S2Se2SnV (P3m1, No. 156)
functional: PBE+D3(BJ)
average volume per atom: 21.2 Å^3/atom

GeSi7Ta2W2 (Pm, No. 6)
functional: MACE-MPA-0 (machine-learned potential)
average volume per atom: 14.1 Å^3/atom

AgI (Fm-3m)
functional: PET-OMAD-S+D3(BJ) (machine-learned potential)
average volume per atom: 25.5 Å^3/atom
measured: AgI (P6mm): volume 34.45 Å³/atom (diffraction)

BiGePd6 (R-3m, No. 166), +3% (0001) biaxial strain
functional: r²SCAN
average volume per atom: 16.8 Å^3/atom

S4SnW (P3m1, No. 156)
functional: rev-vdW-DF2
average volume per atom: 20.5 Å^3/atom

24R-silicon carbide, ε_[0001] = +0.75%, uniaxial
functional: PET-MAD-S 1.6 (machine-learned potential)
average volume per atom: 10.4 Å^3/atom
measured: unstrained SiC (24-layer polytype, R3m): volume 10.37 Å³/atom (diffraction)

InRbTe2 (I4/mcm, No. 140)
functional: GGA-PBEsol
average volume per atom: 35.3 Å^3/atom

palladium monocarbide (Fm-3m, No. 225)
functional: CHGNet 0.3.0 (machine-learned potential)
average volume per atom: 10.9 Å^3/atom

C3Pb3Sn2Ti2 (P3m1, No. 156)
functional: PET-OMat-S (machine-learned potential)
average volume per atom: 21.2 Å^3/atom

Ga3InTe4 (P3m1, No. 156), +1.6% (0001) biaxial strain
functional: PBE+D3(BJ)
average volume per atom: 31.6 Å^3/atom

aluminum phosphide (R-3m, No. 166)
functional: GFN1-xTB (tight binding)
average volume per atom: 22.8 Å^3/atom

MAX-phase AlNTi2
functional: GGA-PBE
average volume per atom: 13.2 Å^3/atom

Ti2CrPt (Fm-3m)
functional: r²SCAN
average volume per atom: 14.5 Å^3/atom

TaReMoP3 (Amm2)
functional: rVV10
average volume per atom: 15.3 Å^3/atom

Ga3AlO6 (R3), -1.5% biaxial strain in the (0001) plane
functional: GFN1-xTB (tight binding)
average volume per atom: 10.1 Å^3/atom

CaF2-type nickel disilicide
functional: GGA-PBEsol
average volume per atom: 13.1 Å^3/atom
measured: volume 13.17 Å³/atom (diffraction)

CaSn (Cmcm)
functional: GGA-PBE
average volume per atom: 30.7 Å^3/atom

NaCl-type strontium sulfide, 6 GPa
functional: GGA-PBEsol
average volume per atom: 24.2 Å^3/atom
measured: SrS (Fm-3m) at ambient pressure: volume 27.26 Å³/atom (diffraction)

Al4C5HfZr (R3m, No. 160), -1.6% (0001) biaxial strain
functional: GGA-PBE
average volume per atom: 11.7 Å^3/atom

zinc-blende copper(I) iodide
functional: SevenNet-0+D3(BJ) (machine-learned potential)
average volume per atom: 26.4 Å^3/atom
measured: volume 27.74 Å³/atom (diffraction)

hafnium nitride (P63/mmc, No. 194)
functional: r²SCAN
average volume per atom: 11.5 Å^3/atom
measured: HfN (Fm-3m): volume 11.53 Å³/atom (diffraction)

HfPbCSn (P3m1)
functional: GGA-PBEsol
average volume per atom: 21.1 Å^3/atom

rock-salt niobium carbide, +0.8% (001) biaxial strain
functional: MEAM (force field)
average volume per atom: 12.0 Å^3/atom
measured: unstrained NbC (Fm-3m): volume 11.16 Å³/atom (diffraction)

BInNP (P3m1, No. 156)
functional: GGA-PBE
average volume per atom: 14.1 Å^3/atom

La2FeAlO6 (R-3), +0.75% biaxial strain in the (0001) plane
functional: CHGNet 0.3.0 (machine-learned potential)
remark: not the ground state
average volume per atom: 11.9 Å^3/atom

F3Fe2O (Cmcm, No. 63), -1% (001) biaxial strain
functional: PET-OMat-S (machine-learned potential)
remark: not the ground state
average volume per atom: 12.0 Å^3/atom

C3Hf2W2 (R-3m, No. 166), ε_[0001] = +0.5%, uniaxial
functional: PET-OMat-S (machine-learned potential)
average volume per atom: 12.8 Å^3/atom

NOZr2 (R-3m, No. 166), 2.5 GPa
functional: GGA-PBEsol
average volume per atom: 11.7 Å^3/atom

Pb9Si6Sn (P3m1, No. 156)
functional: PET-MAD-S 1.6 (machine-learned potential)
average volume per atom: 32.4 Å^3/atom

Sn (Pm-3m), at 0.5 GPa
functional: MS2
average volume per atom: 27.3 Å^3/atom
measured: Sn (I41/amd) at ambient pressure: volume 27.05 Å³/atom (diffraction)

Al2CuRh (P4mm, No. 99), -2% (001) biaxial strain
functional: BLYP
average volume per atom: 14.4 Å^3/atom

MoO9Te2 (Cmmm, No. 65)
functional: SevenNet-l3i5 (machine-learned potential)
average volume per atom: 15.1 Å^3/atom